With r²SCAN, we obtain for W3B2 (space group P4/mbm) a surface energy of the lowest termination of the easiest face at the B-rich limit of 2.83 J/m² and a work function of the lowest termination of the easiest face at the B-rich limit of 4.82 eV.
Calculations on Cd6PdO8 (space group Fm-3m) with r2SCAN+rVV10 yield a density of 7.56 g/cm³, an energy above competing phases of 9 meV/atom and a cohesive energy of 3.52 eV/atom.
Calculations on AgPb27Ti2O33 (space group P1) with r2SCAN+rVV10 yield a volume of 18 Å³/atom.
Calculations on YPtSi (space group Pnma) with r²SCAN yield a bulk modulus of 140 GPa.
With r²SCAN, we obtain for the (110) face of MnFe14Si (space group Pm-3m) (slab: large) an adsorption energy of H by r2SCAN of -0.78 eV, an adsorption energy of CH3 by r2SCAN of 0.09 eV and an adsorption energy of H less that of CH3 by r2SCAN of -0.87 eV.
Calculations on Ti2SiC MAX phase with r2SCAN+rVV10 yield a calculated band gap of 0.0 eV.
With r²SCAN, we obtain for the (331) surface of CaHfIr2 (space group Fm-3m) a work function of 3.4 eV.
With r2SCAN+rVV10, we obtain for the (001) surface of Nb5GaSn2 (space group I4/mcm) a work function of 3.9 eV.
With r2SCAN+rVV10, we obtain for AgCuIn2Sn2S8 (space group C2221) a bulk modulus of 78 GPa.
With r²SCAN, we obtain for B_i in Ta3GaC (space group Cmcm) a binding energy of one added B atom of -1.63 eV, a volume that one added B atom takes up of 8.7 Å³ and a change of the cell's net moment with one B atom added of 0.00 μB.
With r²SCAN, we obtain for Sr4Ge2O (space group P21/m) a density of 3.99 g/cm³, an energy above competing phases of 147 meV/atom, a cohesive energy of 3.74 eV/atom and a states at Fermi level of 0.11 per eV per atom.
With r²SCAN, we obtain for the (11-20) surface of Sr6ScGa(BO3)6 (space group R-3) (remark: about 2.2 eV more on a face of like energy) a semilocal electron affinity of -1.04 eV and a semilocal ionisation energy of 4.31 eV.
Calculations on CoIn3Al8Sb12 (space group P1) with r2SCAN+rVV10 yield a density of 4.79 g/cm³, an energy above competing phases of 88 meV/atom, a cohesive energy of 3.33 eV/atom and a states at Fermi level of 0.17 per eV per atom.
Calculations on ThAl2 (space group P63/mmc) with r2SCAN+rVV10 yield a formation energy of -0.5 eV/atom. In experiments on ThAl2 (P6/mmm), the formation enthalpy is -140 kJ/mol, or -0.485 eV/atom (298 K, direct synthesis calorimetry).
Calculations on Sr16Co7ScNb8O48 (space group Fm-3m) with r2SCAN+U yield a volume of 12 Å³/atom.
With r²SCAN, we obtain for phi-AgIn2 a formation energy of 0.0 eV/atom.
With r²SCAN, we obtain for the (331) face of full-Heusler Co2MnGa a work function of 4.4 eV.
With RPBE, we obtain for the (0001) face of ScMn6Sn6 (space group P6/mmm) an adsorption energy of H by RPBE of -0.55 eV, an adsorption energy of N by RPBE of -0.58 eV and an adsorption energy of H less that of N by RPBE of 0.025 eV.
With r²SCAN, we obtain for the (101) face of IrCuB (space group Fdd2) a surface energy of 1.9 J/m2.
Calculations on the (0001) face of Na2Al2O(BO3)2 (space group P-31c) with r²SCAN yield an ionization energy of 5.5 eV.
With r²SCAN, we obtain for TmBiO3 (space group R3c) a depth of the self-trapped hole's level of 1.37 eV and a hole self-trapping energy of 0.56 eV.
With evGW0, we obtain for LiZnN (space group F-43m) a calculated band gap of 2.2 eV. Experiment gives it a band gap of 1.91 eV (at an unstated temperature).
With r2SCAN+rVV10, we obtain for shandite Rh3Sn2S2 (remark: the magnetic order is undecided) a net magnetic moment of 0.1 μB/atom.
With r2SCAN+rVV10, we obtain for CsAgZrTe3 (space group P21/m) a calculated band gap of 0.4 eV.